Simulation summary

* θ-alumina, (110) face, t_film = 8.6 Å: PBE surface energy 1.79 J m⁻² [experimental value: Al2O3 (phase not stated): mean surface energy 0.905 J/m² (face)]
* ScGaAl2S6 in R3, Zn substituting for Al (site 2 of 2), 1 in 6: PET-MAD-S 1.6 (machine-learned potential) substitutional energy 2.05 eV
* IrTe2 in Pa-3, (001) surface, 9.8 Å film: PBE WF 4.50 eV [experimental value: IrTe2 (P-3m1): work function 5.3 eV (single crystal, (001) face, 298 K, photoemission secondary-electron edge)]
* Mo2Co2NiSi4 in P3m1: PBEsol bulk modulus B 203 GPa